We ran hybrid DFT (HSE06) on RbO₂Cl (space group No. 63) (lattice fixed to that of CsO₂Cl) and found that its computed band gap is 4.30 eV.

Experimentally, unstrained FeGe (B35-type hexagonal kagome (CoSn type), P6/mmm) has an ordered moment of 1.5 μB (single crystal, for Fe, neutron scattering). When hexagonal FeGe (space group P6/mmm) (-1.5% biaxial strain in the (10-10) plane) is calculated with DFT (LDA), the density of states within about 0.2 eV of the Fermi level is 0.889 states/eV per atom, the spin polarisation near the Fermi level is -33.78 % and the largest spin moment on one atom is 1.599 μB.

We ran DFT (PBEsol) on Ta₄P₄Te₃Se (space group No. 5) (remark: doubtful: it relaxed to a cell whose proportions differ from the given one's by over 8%) and found that its bulk modulus is 123 GPa.

When TaRh2Al (space group P4/mmm) is calculated with DFT (PBEsol), the formation energy is -0.81 eV per atom.